Calculated properties

r2SCAN+rVV10 run on tetragonal BaOsO5 (space group #75) finished: volume = 15 Å³/atom
HSE06+D3 run on trigonal lead(II) iodide (PbI2) (space group #164) finished: volume = 40 Å³/atom; vs lab value: volume 41.79 Å³/atom (diffraction)